First-principles data

At the DFT (LDA) level, La3RuIr2In3 in P-62m shows a calculated VBM–CBM gap of 0.00 eV.

According to DFT-r2SCAN, Mg5Tl2In12Si5As4P20 in I-4 has a magnetic moment of 0.00 μ_B/atom.

According to r2SCAN+rVV10, the (010) surface of AcCu3 in Immm has an E_vac − EF of 2.42 eV.

According to DFT-r2SCAN, RbBaZrNbO6 in R-3m has an effective static dielectric constant seen by a point charge of 158.2.

At the DFT-HSE06 level, KBa3CuTe4 in R3m shows a calculated minimum direct band gap of 1.72 eV and a calculated band gap including spin-orbit coupling of 1.49 eV.

According to DFT-r2SCAN, the (112) surface of GaAl2Sb3 in I-4m2 has an E_surf of 0.72 J m⁻².

According to revTPSS, Ti4GaGe in P-6 has a magnetic moment of 0.00 μ_B/atom.

At the DFT-HSE06 level, MgMo2O7 in Pa-3 shows a calculated minimum direct band gap of 5.13 eV and a calculated band gap including spin-orbit coupling of 5.11 eV.

According to r2SCAN+rVV10, Li3WCu3P4 in P-43m has a density ρ of 4.86 g/cm^3, a formation energy with respect to competing phases of -11 meV atom⁻¹ and an E_coh per atom of 4.12 eV per atom.

At the r2SCAN+rVV10 level, NiNb3F18 in R32 (remark: the magnetic order is undecided) shows a magnetic moment of 0.14 μ_B/atom.

At the DFT-r2SCAN level, RbY4Ge5 in Cmcm shows a formation energy with respect to competing phases of 39 meV atom⁻¹ and a total density of states (TDOS) at EF of 0.50 per eV per atom.

According to DFT-r2SCAN, rock-salt ScN in Fm-3m has a B0 of 213 GPa. When it is measured, the bulk modulus is 221 GPa (powder, synchrotron XRD in a diamond anvil cell to 53.9 GPa).

According to r2SCAN+rVV10, the (-111) surface of Na8(O2)(OH)6 in P-1 has an ionization potential (IP) of 3.40 eV.

According to DFT-r2SCAN, the H_i defect in CoPd2 in Immm has a M_tot(host cell + one H atom) − M_tot(host cell) of -0.31 μB and a net moment loss −ΔM on addition of one H atom of 0.31 μB.

At the the study of a defect (r2SCAN, against HSE06's band edges, with one trapped carrier's self-interaction removed) level, As on Se's site in LiPb3SiSe4Br3 in P63 shows a mid-gap defect formation energy in the most favourable chemical-potential limit of 0.65 eV and an acceptor-related emission peak energy of 1.69 eV.

According to DFT-r2SCAN, Co6GeSi in P-6m2 has a calculated VBM–CBM gap of 0.00 eV.